First-principles data

Q: What does r2SCAN+U give for Rb2LiTiF6 (Fm-3m)?
A: The energy of formation is -3.38 eV/atom.

Task: estimate the r2SCAN+U result for triclinic nickel orthotellurate (#1).
Answer: energy of formation -1.23 eV/atom
Experiment gives Ni3TeO6 (R3) a formation enthalpy of -1265 kJ/mol (powder, 298 K, transpiration vapour pressure).

Task: estimate the GGA-PBE result for orthorhombic Cs2NiP2 (#63).
Answer: energy of formation -0.48 eV/atom

Task: estimate the r2SCAN+rVV10 result for CsKPt3Se4 (Fmm2).
Answer: energy of formation -0.77 eV/atom

Task: estimate the r2SCAN+rVV10 result for triclinic AsCl2F (#2).
Answer: energy of formation -1.34 eV/atom

Q: What does r2SCAN+rVV10 give for tetragonal Ni4MnO5 (#87)?
A: The energy of formation is -1.35 eV/atom.

Task: estimate the HSE result for KYS2 (R-3m).
Answer: energy of formation -2.09 eV/atom

Q: What does HSE06+D3 give for rhombohedral lutetium bromide (#148)?
A: The energy of formation is -2.03 eV/atom.

Task: estimate the r2SCAN+rVV10 result for tetragonal MgCrSb (#129).
Answer: energy of formation -0.28 eV/atom

Task: estimate the GGA-PBE result for orthorhombic NdTeI (#59).
Answer: energy of formation -1.44 eV/atom

Q: What does r²SCAN give for monoclinic PaCu2Ge2 (#12)?
A: The energy of formation is -0.33 eV/atom.

Task: estimate the vdW-DF3-opt2 result for HoAu7 (Fm-3m).
Answer: energy of formation -0.28 eV/atom

Q: What does r2SCAN+U give for monoclinic CrOsO4 (#14)?
A: The energy of formation is -1.71 eV/atom.

Task: estimate the r²SCAN result for tetragonal PbCu2Pd4O8 (#139).
Answer: energy of formation -0.76 eV/atom

Task: estimate the r2SCAN+rVV10 result for Hf5MnTe2 (I4/mcm).
Answer: energy of formation -0.43 eV/atom

Q: What does r2SCAN+rVV10 give for monoclinic Na2La2SnSe5 (#12)?
A: The energy of formation is -1.69 eV/atom.

Task: estimate the r²SCAN result for monoclinic Cs3HS2O8 (#12).
Answer: energy of formation -1.86 eV/atom

Q: What does GGA-PBE give for orthorhombic NH4H2PO2 (#67)?
A: The energy of formation is -0.79 eV/atom.
Measurements on it find a formation enthalpy of -180 kcal/mol (298 K).

Q: What does r²SCAN give for rhombohedral Rb2K2Au9 (#166)?
A: The energy of formation is -0.30 eV/atom.

Q: What does r²SCAN give for rhombohedral BaBC3N3 (#167)?
A: The energy of formation is -0.33 eV/atom.

Q: What does GGA-PBEsol give for KTiF5 (Imma)?
A: The energy of formation is -3.32 eV/atom.

Q: What does r²SCAN give for Mn6PdAu2 (I4/mmm)?
A: The energy of formation is -0.28 eV/atom.

Q: What does r²SCAN give for LiFe2MoO6 (R3)?
A: The energy of formation is -1.88 eV/atom.

Task: estimate the r²SCAN result for Y3Pt6Al5 (Immm).
Answer: energy of formation -1.13 eV/atom

Q: What does r2SCAN+rVV10 give for monoclinic TlTiF4 (#15)?
A: The energy of formation is -3.15 eV/atom.

Task: estimate the HSE result for monoclinic Sm2MnTcO6 (#14).
Answer: energy of formation -2.72 eV/atom

Q: What does r²SCAN give for orthorhombic MgAu4Sn5 (#26)?
A: The energy of formation is -0.20 eV/atom.

Q: What does r2SCAN+rVV10 give for monoclinic Eu(OH)2Cl (#11)?
A: The energy of formation is -2.08 eV/atom.

Q: What does GGA-PBE give for monoclinic Sm2MgPdO6 (#14)?
A: The energy of formation is -2.42 eV/atom.

Q: What does r²SCAN give for monoclinic BaMgB2O5 (#5)?
A: The energy of formation is -2.91 eV/atom.

Task: estimate the r²SCAN result for MnSc2GaO6 (P-6m2).
Answer: energy of formation -2.96 eV/atom

Q: What does r2SCAN+rVV10 give for hexagonal Pb7As6O21Cl2 (#176)?
A: The energy of formation is -1.40 eV/atom.